Simulation summary

compound & space group & case & lab value & functional & average volume per atom [Å3/atom] \\
\hline
Sc2ZnTiO6 & R-3 & - & - & B1WC & 11.0 \\
Ga$_3$AlN$_3$As & Pm & - & - & DFT (LDA) & 13.3 \\
MoPt$_2$Cu & P4/mmm & - & - & EAM (force field) & 14.3 \\
Mg2PN3 & Cmc21 & -0.5% uniaxial strain along [001] & unstrained Mg2PN3 (Cmc21): volume 10.87 Å³/atom (diffraction) & DFT-r2SCAN & 10.8 \\
gamma′-TaCo$_3$ & - & ε$_{biax}$ = +2.4% in the (111) plane & unstrained TaCo3 (Pm-3m): volume 12.36 Å³/atom (diffraction) & HISS+SOC & 11.8 \\
Ti$_3$Mo$_2$Si$_2$C$_7$ & R3m & - & - & SevenNet-l3i5 (machine-learned potential) & 12.4 \\
Cd3Hg2S4Te & Imm2 & - & - & Stillinger-Weber (force field) & 26.5 \\
In$_3$GaP$_2$Sb$_2$ & Cm & - & - & OFR2 & 28.2 \\
NaS$_2$F$_2$ & C2/m & - & - & DFT (LDA) & 14.9 \\
Ti$_3$Sn$_2$S$_5$Se$_5$ & P3m1 & at 2 GPa & - & rVV10 & 21.7 \\
AuAg$_4$In & Pm & - & - & DFT-PBEsol & 17.4 \\
K$_4$Na$_2$PSb & P-6m2 & - & - & WC & 33.4 \\
In4NAs3 & Pmm2 & - & - & DFT-PBEsol & 24.4 \\
In$_2$ZrN$_2$ & R-3m & - & - & HSE06+D3(BJ) & 16.2 \\
Zn$_4$SSe$_2$Te & R3m & - & - & DFT (LDA) & 22.0 \\
BaSrCa$_2$O$_2$Se$_2$ & P3m1 & - & - & DFT (LDA) & 24.8 \\
Ta$_2$AlCo$_5$ & C222 & - & - & DFT-PBEsol & 12.2 \\
WTiSi2 & Imm2 & - & - & rMS-RPBEl & 14.6 \\
RbAlPH & P6$_3$mc & ε$_{biax}$ = +1.5% in the (0001) plane & - & PET-OMAD-S (machine-learned potential) & 21.7 \\
SnCd$_5$Se$_5$Te & P3m1 & - & - & PET-OMat-S (machine-learned potential) & 25.2 \\
Ta5Mo & P2/m & - & - & DFT-r2SCAN & 17.6 \\
hcp elemental cadmium & P6$_3$/mmc & at 3 GPa & Cd (P63/mmc) at ambient pressure: volume 21.59 Å³/atom (diffraction) & DFT-r2SCAN & 20.9 \\
GaBP$_2$ & R3m & - & - & PET-OMAD-S+D3(BJ) (machine-learned potential) & 15.2 \\
TiWCu & P4/nmm & +1.2% biaxial strain in the (110) plane & - & EAM (force field) & 15.6 \\